Computed values

YTa2Si2C (P4/mmm) | SCAN+rVV10 | density of states within about 0.2 eV of the Fermi level: 0.402 states/eV per atom
Sr3CaF8 (I4/mmm) | HSE12s | theoretical smallest direct gap: 9.638 eV
InSnSb (P63mc), -1.2% uniaxial strain along [0001] | r²SCAN+D3(BJ) | volume: 29.1 Å³/atom
NaS (P-1), on the lattice of NaSe | GW (G₀W₀@HSE06) | theoretical band gap: 4.17 eV
In2Ga3As4Sb (I-4m2) | r2SCAN | lowest optical phonon at the zone centre (negative if imaginary): 35.48 cm⁻¹ | mean lattice thermal conductivity at 300 K: 10.21 W/(m K) | lattice thermal conductivity across the c axis at 300 K: 12.30 W/(m K) | mean lattice thermal conductivity at 300 K with a single isotope of each element: 10.32 W/(m K)
CsRb2KS2 (P-4m2), uniaxial [100] strain of +3.6%, laterally clamped | PBEsol (remark: without LO-TO splitting) | highest zone-center phonon: 170 cm-1
BaSrSTe (R3m) | rSCAN | theoretical smallest direct gap: 2.419 eV
NiSb2 (Pnnm) | r2SCAN | volume: 21.1 Å³/atom [measured: volume 20.95 Å³/atom (diffraction)]
Sn3Ge7 (R3m) | r2SCAN | density of states within about 0.2 eV of the Fermi level: 0.085 states/eV per atom
NiAg2In (I4/mmm) | MACE-MPA-0 (machine-learned potential) | bulk modulus: 99 GPa
CsTiO6Cl (P312), +2.4% isotropic strain within the (0001) plane | LDA | energy relative to the unstrained cell: 12.33 meV/atom | mean in-plane stress, positive in tension: 5.768 GPa
MgPb2SSe2 (P-3m1) | WC | hole mass (harmonic mean over directions): 0.177 m_e
CuTi2As3 (P-4m2) | r²SCAN+SOC | volume: 16.1 Å³/atom
RbTlPdF3Br (Pm), +2% biaxial strain in the (001) plane | GW (G₀W₀@HSE06) | theoretical band gap: 4.93 eV
Hf2BiN (P63/mmc) | PET-OMat-S (machine-learned potential) (remark: doubtful: it relaxed to a cell whose proportions differ from the given one's by over 8%) | elastic constant C44: 31.73 GPa | Poisson's ratio (Hill average): 0.386 | longitudinal speed of sound in a polycrystal: 3.646 km/s | transverse speed of sound in a polycrystal: 1.574 km/s | elastic Debye temperature: 202.6 K
Na2Zn2GeSn (P-6m2) | PBEsol | lowest optical phonon at the zone centre (negative if imaginary): -47.61 cm⁻¹
Ba4Zn2Sb3P (Cm) | LDA (remark: doubtful: it includes the strain energy of another functional's geometry) | formation energy: -0.88 eV/atom
Ga5AlP4Sb2 (Pmm2) | PBE0 | theoretical band gap: 1.70 eV
Ba2Zn2PSbF2 (P4mm) | r2SCAN (remark: doubtful) | lowest optical phonon at the zone centre (negative if imaginary): -64.44 cm⁻¹
ZnSiAsSb (Cc) | PET-MAD-S 1.6 (machine-learned potential) | formation energy: -0.14 eV/atom
antifluorite Mg2C | r2SCAN | lattice constant a: 5.422 Å | density: 2.526 g/cm³ | mean distance to the nearest neighbour: 2.348 Å | mean distance from Mg to its 4 nearest neighbours: 2.348 Å [measured: density 2.503 g/cm³ (cubic)]
K2Na2TiTe4 (C222) | HSE06 | longest distance from Na to its first shell of neighbours: 3.048 Å
GaB3N2Sb2 (Imm2) | SOGGA (remark: doubtful: it includes the strain energy of another functional's geometry) | formation energy: 0.43 eV/atom
SrAu2Al (R-3m) | LDA | volume: 22.6 Å³/atom
Cu2ZnY2Se5 (Cm) | r2SCAN | mean distance from the Y site to its 4 nearest neighbours: 2.757 Å
Sc2PtCuAl4 (Amm2) | WC | density of states within about 0.2 eV of the Fermi level: 0.306 states/eV per atom
Zn4SeS3Br4 (P1) | HSE06 | theoretical band gap: 3.11 eV
ZnAl2HfN4 (I-42m) | BEEF-vdW | elastic constant C33: 253.5 GPa | elastic constant C44: 97.66 GPa | Poisson's ratio (Hill average): 0.303 | longitudinal speed of sound in a polycrystal: 6.648 km/s | transverse speed of sound in a polycrystal: 3.533 km/s | elastic Debye temperature: 510.9 K
SnSi3 (Pmmn) | HSE06 | lowest optical phonon at the zone centre (negative if imaginary): 76.18 cm⁻¹
L12 NbRu3 (Pm-3m), -1% strain applied along the [001] axis | HSE06 | theoretical band gap: 0.00 eV [measured: unstrained NbRu3 (phase not stated): band gap 0 eV (a metal, no gap)]
Ti4NiPd (Cmmm) | EAM (force field) | volume: 16.4 Å³/atom
NbPt2Ag (P4/mmm) | PET-OMat-S (machine-learned potential) | elastic constant C11: 209.0 GPa | elastic constant C12: 218.5 GPa | elastic constant C13: 128.9 GPa | elastic constant C33: 267.4 GPa | elastic constant C44: 58.09 GPa